Q: What does DFT (r2SCAN) give for Ag3Br4Cu (space group #166) (remark: doubtful)?
A: The hole mass (harmonic mean over directions) is 1.392 m_e.

Q: What does rSCAN give for CoNi2Si4Ti (space group #6) (remark: doubtful: it includes the strain energy of another functional's geometry)?
A: The formation energy is -0.33 eV per atom.

Task: estimate the PET-OMat-S (machine-learned potential) result for Si2TiZr (space group #11) (under biaxial strain of -4.5% in the (100) plane, other dimensions fixed).
Answer: energy relative to the unstrained cell 78.39 meV/atom and mean in-plane stress, positive in tension -18.81 GPa

Q: What does GW (G0W0@PBE) give for In2AlP2As (space group P3m1)?
A: The theoretical band gap is 1.26 eV.

Q: What does PBE0@PBE give for GeO6Si2 (space group #5)?
A: The theoretical smallest direct gap is 7.261 eV.

Q: What does MACE-MPA-0+D3(BJ) (machine-learned potential) give for InLa2O6Sc (space group #14) (+1.12% [010]/[001] shear strain)?
A: The energy relative to the unstrained cell is 0.380 meV/atom and the shear stress is 0.793 GPa.

Experimentally, AlAu2 (phase not stated) has a formation enthalpy of -25 kcal/mol (298 K).
Q: What does r2SCAN+rVV10 give for AlAu2 (space group #194) (remark: doubtful: it includes the strain energy of another functional's geometry)?
A: The formation energy is -0.24 eV per atom.

Q: What does PET-OMat-S+D3(BJ) (machine-learned potential) give for AsGa2P (space group #156)?
A: The volume is 21.5 Å³ per atom.

Experiment gives Sc2O3 (Ia-3) a volume of 11.92 Å³/atom (diffraction).
Task: estimate the DFT (PBEsol) result for scandium sesquioxide (space group #167).
Answer: volume 11.6 Å³ per atom

When unstrained Ru (P63/mmc) is measured, the volume is 13.57 Å³/atom (diffraction).
Q: What does PET-OMAD-S (machine-learned potential) give for elemental ruthenium (-0.75% (10-10) biaxial strain)?
A: The volume is 13.2 Å³ per atom.

Q: What does DFT (r2SCAN) give for CrMo5N8Zr2 (space group #10) (6 GPa)?
A: The volume is 10.1 Å³ per atom.

In the lab, unstrained Fe3Ge (P63/mmc) shows a volume of 12.21 Å³/atom (diffraction).
Task: estimate the PET-OMat-S (machine-learned potential) result for Fe3Ge (space group #221) (-1% uniaxial strain parallel to [110]).
Answer: volume 11.9 Å³ per atom

Q: What does TPSS give for AlB3N4 (space group Pmm2) (at 4 GPa)?
A: The theoretical band gap is 2.31 eV.

Q: What does DFT (PBEsol) give for CrNbO10S2 (space group #75) (+2% uniaxial strain parallel to [100])?
A: The lattice constant c is 3.815 Å, the density is 3.800 g/cm³, the mean distance to the nearest neighbour is 1.580 Å, the shortest distance from Nb to its first shell of neighbours is 1.897 Å, the longest distance from Nb to its first shell of neighbours is 2.061 Å and the mean transverse strain is -0.137 %.

Q: What does DFT (LDA) give for HfSi4Ti3 (space group #6) (-1.5% (001) biaxial strain)?
A: The volume is 14.6 Å³ per atom.

Measurements on unstrained Mg2GeO4 (spinel, Fd-3m) find a density of 4.38 g/cm³.
Task: estimate the DFT (PBEsol) result for gamma-magnesium orthogermanate (-1% (110) biaxial strain).
Answer: density 4.425 g/cm³, mean distance to the nearest neighbour 1.859 Å, shortest distance from O to its first shell of neighbours 1.782 Å, longest distance from O to its first shell of neighbours 1.786 Å and strain normal to the (110) plane 0.658 %